Task: estimate the SCAN result for PbZrO3 (lead zirconate) (Pm-3m) (at a pressure of 20 GPa).
Answer: theoretical band gap E_g 2.8 eV

Task: estimate the DFT (LDA) result for MgZnO2 (R3m).
Answer: theoretical lowest direct bandgap 1.744 eV
Experiment gives MgZnO2 (alloy, P63mc) a band gap of 4.5 eV (film).